{"formula": "AlScY2O6", "sg": "P-6m2", "case": "P = 1.5 GPa", "xc": "GW (G₀W₀@PBE)", "calculated E_g (direct) [eV]": 5.482}
{"formula": "Na6Cl5Br", "sg": "Cmmm", "case": "-0.5% (010) biaxial strain", "xc": "DFT-r2SCAN", "electron effective mass [m0]": 0.40}
{"formula": "VSnPtSe6", "sg": "P3m1", "case": "+2% biaxial strain in the (0001) plane", "xc": "rev-vdW-DF2", "magnetization M [μ_B/atom]": 0.14}
{"formula": "GaInPAs", "sg": "P-4m2", "xc": "PET-MAD-S 1.6 (machine-learned potential)", "remark": "without LO-TO splitting", "maximum zone-center phonon frequency (no LO-TO splitting) [cm-1]": 341}
{"formula": "ordered In0.5Ga0.5Sb", "sg": "P3m1", "case": "P = 1.5 GPa", "xc": "DFT-PBE", "lowest optical phonon frequency at Γ (imaginary shown as negative) [cm-1]": 59.02}
{"formula": "CrB-type nickel monoboride", "xc": "DFT-PBE", "average DOS within approximately ±0.2 eV of the Fermi level [states/eV per atom]": 0.299, "mean Fermi speed [10⁵ m/s]": 4.555, "Drude plasma energy ħω_p averaged over directions [eV]": 4.777, "product of resistivity and electron mean free path, averaged over directions [10⁻¹⁶ Ω m²]": 11.30}
{"formula": "Mo2ZrVSe8", "sg": "P-3m1", "xc": "r2SCAN+rVV10", "magnetization M [μ_B/atom]": 0.10}
{"formula": "Pt2VSi3", "sg": "Pmc21", "case": "-1.2% (001) biaxial strain", "xc": "TPSS", "calculated E_g [eV]": 0.00}
{"formula": "MoTaS3Se", "sg": "P3m1", "xc": "DFT (LDA)", "cell volume per atom [Å^3/atom]": 18.2}
{"formula": "ordered W0.125Mo0.875", "sg": "P2/m", "case": "+2.4% biaxial strain in (100), no Poisson relaxation", "xc": "DFT-PBE", "calculated E_g [eV]": 0.00}
{"formula": "tetragonal PTO", "sg": "P4mm", "xc": "TPSS", "m_h* (harmonic average over directions) [m0]": 0.468}
{"formula": "SnCuAg", "sg": "I4/mmm", "xc": "DFT-PBE", "cell volume per atom [Å^3/atom]": 19.0}
{"formula": "Zr2CN", "sg": "P4/mmm", "xc": "PET-OMAD-S (machine-learned potential)", "cell volume per atom [Å^3/atom]": 12.2}
{"formula": "AlTaO4", "sg": "I-4m2", "xc": "DFT-PBE", "C33 [GPa]": 217.0, "C44 [GPa]": 59.10}
{"formula": "Co2TaTiSi2", "sg": "Pmn21", "case": "uniaxial strain ∥ [001]: +1.5%, transverse dimensions constant", "xc": "DFT-PBEsol", "average nearest-neighbor distance [angstrom]": 2.381, "shortest Ti–neighbor distance in the first coordination shell [angstrom]": 2.590, "longest Ti–neighbour distance in the first coordination sphere [angstrom]": 2.873}
{"formula": "SnZrGe2", "sg": "P-4m2", "xc": "MACE-MPA-0 (machine-learned potential)", "cell volume per atom [Å^3/atom]": 29.7}
{"formula": "SnK4S4", "sg": "P-43m", "case": "-0.75% (001) biaxial strain", "xc": "PBEsol+D3(BJ)", "calculated E_g [eV]": 2.03}
{"formula": "B4AlSbAs4", "sg": "Cm", "case": "+1.5% shear strain between [010] and [001]", "xc": "DFT-PBE", "calculated E_g (direct) [eV]": 0.824}
{"formula": "chromium(II) fluoride", "sg": "P21/c", "case": "uniaxial strain ∥ [100]: +2.25%, transverse dimensions constant", "xc": "DFT-PBEsol", "electron effective mass [m0]": 2.53}
{"formula": "ordered Cd0.5Zn0.5S", "sg": "P3m1", "xc": "DFT-PBEsol", "formation energy per atom [eV atom⁻¹]": -0.69}
{"formula": "zinc telluride", "sg": "P63mc", "case": "ε_[11-20] = +0.75%, uniaxial", "xc": "HSE06@PBE", "calculated E_g (direct) [eV]": 2.222, "measured": "unstrained ZnTe (F-43m): band gap 2.26 eV (bulk)"}
{"formula": "Hf4Co2C", "sg": "Fd-3m", "xc": "DFT-PBE", "a-axis length [angstrom]": 12.10}
{"formula": "Pb6CdZnSe8", "sg": "P2/m", "case": "-3% biaxial strain in the (001) plane", "xc": "GFN1-xTB (tight binding)", "ΔE vs. the undeformed cell [meV per atom]": 11.26, "average of the two in-plane principal stresses (tension taken as positive) [GPa]": -2.474}
{"formula": "Pd2PtCoSi4", "sg": "Pm", "xc": "MACE-MPA-0 (machine-learned potential)", "cell volume per atom [Å^3/atom]": 14.1}
{"formula": "Ba3Sn2O7", "sg": "I4/mmm", "xc": "DFT (LDA)", "remark": "doubtful", "m_h* (harmonic average over directions) [m0]": 1.394}
{"formula": "Mg3Li2Au", "sg": "P-3m1", "case": "+1.5% biaxial strain in the (10-10) plane", "xc": "PET-OMat-S (machine-learned potential)", "cell volume per atom [Å^3/atom]": 18.6}
{"formula": "A15 trivanadium silicide", "case": "+2% biaxial strain in (001), no Poisson relaxation", "xc": "DFT-PBEsol", "average DOS within approximately ±0.2 eV of the Fermi level [states/eV per atom]": 1.492}
{"formula": "CuNiRu", "sg": "P3m1", "xc": "SevenNet-0 (machine-learned potential)", "incompressibility [GPa]": 163}
{"formula": "wurtzite CdSe", "sg": "P63mc", "case": "-2% uniaxial strain along [0001]", "xc": "bond-order (force field)", "cell volume per atom [Å^3/atom]": 27.4, "measured": "unstrained CdSe (P63mc): volume 28.05 Å³/atom (diffraction)"}
{"formula": "In6PAs5", "sg": "P3m1", "xc": "DFT-HSE06", "calculated E_g [eV]": 0.50}
{"formula": "Ru2BaSrO6", "sg": "P4/mmm", "case": "-0.5% (001) biaxial strain", "xc": "DFT-PBEsol", "magnetization M [μ_B/atom]": 0.34}
{"formula": "ReSTe", "sg": "P-6m2", "case": "P = 8 GPa", "xc": "DFT-PBE", "average DOS within approximately ±0.2 eV of the Fermi level [states/eV per atom]": 0.722, "spin polarization P close to the Fermi level [%]": 14.11, "maximum spin magnetic moment on a single atom [μ_B]": 0.353}